With r2SCAN+D3(BJ), we obtain for urea phase IV (CH4N2O) (pressure: 0.5 GPa) (remark: doubtful) an electron band mass of 1.91 m₀. Calculations on RbSmO2 (R-3m) with MACE-MPA-0 (machine-learned potential) yield a V/N of 19 Å^3/atom. Measurements on it find a volume of 18.23 Å³/atom (diffraction).